Simulation summary

Within GGA-PBEsol, the (100) surface of Pt8Ni (I4/mmm) (4.1 Å film) is found to have a largest local spin magnetic moment μ_spin of 0.718 μB. Within BEEF-vdW, a neutral H vacancy in orthorhombic BaP₂O₄H₄ (Ccce, #68) (cell size N_atoms = 44) (remark: doubtful) is found to have a theoretical maximum bandgap in the neighbourhood of the Fermi energy of 2.120 eV. Within r²SCAN, the (110) surface of MgSc3Ru2 (P4/mmm) (9.1 Å film) is found to have an electron work function of 3.88 eV. Within GGA-PBEsol, a neutral Se-on-Sc antisite (site 2 of 3) in monoclinic Sc₅Se₈ (C2/m, #12) (Se-rich limit, 26-atom supercell) is found to have an E_form of 0.35 eV. P substituting for N (site 3 of 3) in tetragonal Ti₂Nb₂CN₃ (P4mm, #99) (1 in every 12 substituted) was studied in HSE (remark: doubtful: the cell isn't fully relaxed), where its energy of substitution equals 3.61 eV. Within PBEsol+DMFT, the (001) surface of TiVGe (I4/mmm) (13.8 Å film) is found to have a largest screened d-shell local moment in the paramagnetic phase of 0.380 μB, a maximum equal-time d-shell moment of 1.841 μB and a quasiparticle mass enhancement of 1.314. Within SCAN+rVV10, orthorhombic YbBr₂ (Pnnm, #58) is found to have a volume per atom of 30.4 A^3/atom. As measured, it has a volume of 33.46 Å³/atom (diffraction). BaLu2NiO5 (Immm) was studied in HSE, where its volume per atom equals 13.3 A^3/atom. Experimentally, BaLu2NiO5 (Pnma) has a volume of 13.13 Å³/atom (diffraction). monoclinic Pd₂As (Cc, #9) was studied in r²SCAN, where its lattice constant a equals 3.394 angstrom, its unit cell dimension b equals 16.86 angstrom and its cell parameter along the c axis equals 6.569 angstrom. Si substituting for B in trigonal AlBN₂ (P3m1, #156) (1 in every 9 substituted) was studied in r²SCAN, where its energy of substitution equals 1.21 eV. Within r²SCAN, a neutral O vacancy in BaIrPtO6 (P312) (27-atom cell) is found to have a mean outward relaxation of the nearest neighbours around the defect of -0.079 angstrom and a largest atomic shift in the host crystal of 0.363 angstrom. triclinic TaNb₂MoAs₄ (P1, #1) was studied in r²SCAN+SOC, where its ΔE_f equals -0.62 eV per atom. Within v2-sregTM, Fe3O4 (I41/amd) is found to have an electronic density of states near the Fermi level (within about 0.4 eV) of 0.650 states/eV per atom, a spin polarization ratio near the Fermi energy of -56.21 % and a largest local spin magnetic moment μ_spin of 3.987 μB. Measurements on Fe3O4 (Fd-3m) find an ordered moment of 3.82 μB (single crystal, for Fe, 298 K, A (tetrahedral) site, 1.2% Ti, room temperature uncertain). Ge substituting for Te in chalcopyrite CuAlTe₂ (12.5% Ge-doped) was studied in HSE (remark: doubtful: this method may have relaxed the cell to another structure than the given one), where its theoretical maximum bandgap in the neighbourhood of the Fermi energy equals 0.622 eV and its theoretical HOMO-LUMO gap equals 0.622 eV. Experiment gives undoped CuAlTe2 (I-42d) a band gap of 2.06 eV (approximate). Within r²SCAN+D4, rhombohedral NaHS (R3m, #160) is found to have a volume per atom of 16.7 A^3/atom. Within GGA-PBEsol, monoclinic Rh₃Ni₇ (C2/m, #12) (remark: without LO-TO splitting) is found to have a top zone-centre optical mode of 274 cm-1.